Formula  Symmetry  lab value  Functional  Volume [Å³/atom]
ordered BaSe0.25S0.75  Pm-3m  -  PET-OMAD-S (machine-learned potential)  32.8
MgZnO2  P3m1  -  PET-OMAD-S (machine-learned potential)  11.9
B2 ScAg  Pm-3m  volume 19.86 Å³/atom (diffraction)  LDA  18.6
Ca1 Cu2 Si2  I4/mmm  volume 16.32 Å³/atom (diffraction)  PET-OMAD-S (machine-learned potential)  15.7